Within HSE06 hybrid DFT, GaHfNbO6 in I-4 is found to have a calculated band-gap energy of 3.98 eV.
Within HSE06 hybrid DFT, Al2SiO4F2 in P42/mnm is found to have a calculated band-gap energy of 7.69 eV.
KO₆Sb₂Ta (001) in No. 25 was studied in r2SCAN meta-GGA (remark: may be polar), where its E_surf equals 0.65 J m⁻².
Ta₉W in No. 83 was studied in r2SCAN meta-GGA, where its net spin moment equals 0.00 μ_B/atom.
Pd₅Si₃ (102) in No. 38 was studied in r2SCAN meta-GGA, where its E_surf equals 1.23 J m⁻².
Within r2SCAN+rVV10, hexagonal Bi₂Ge₂Te₅ in No. 164 is found to have a formation enthalpy of -0.15 eV per atom. In experiments on it, the formation enthalpy is -210 kJ/mol (powder, 298 K, EMF of concentration cells).
Within perturbation theory (r2SCAN), As₂Hg in No. 92 (temperature: 600, bands: hse06, carriers: electrons, doping: 19) is found to have an optical dielectric constant (AMSET input) of 16.1.
Within HSE06 hybrid DFT, BiZrO4 in P-1 is found to have a calculated band-gap energy of 2.26 eV.
Within HSE06 hybrid DFT, RuGa2Al in P42/mnm is found to have a calculated min. direct gap of 1.11 eV.
Within r2SCAN+rVV10, ordered MgTe₀.₈Se₀.₂ in No. 156 is found to have a net spin moment of 0.00 μ_B/atom.
Within r2SCAN meta-GGA, BeCl₂FK in No. 62 is found to have a net spin moment of 0.00 μ_B/atom.
Within Boltzmann equation in PET-MAD, on a structure that the potential relaxed and DFT didn't, Cu₃Mg₂O₆Ta in No. 12 (temperature: 300) is found to have an average κL at 300 K (MLIP, BTE) of 5.35 W m-1 K-1, a MLIP-BTE lattice thermal conductivity κL in the best-conducting direction at 300 K of 8.55 W m-1 K-1, a smallest eigenvalue of κ_lat (ML potential, phonon BTE, T = 300 K) of 3.08 W m-1 K-1, an anisotropy factor κ_lat(max)/κ_lat(min) at T = 300 K from the BTE with MLIP force constants of 2.78, a direction-averaged LTC in the isotopically pure limit at 300 K (MLP-based phonon BTE) of 5.43 W m-1 K-1 and a mean relative phonon linewidth at 300 K (BTE, machine-learning potential) of 2.65 %.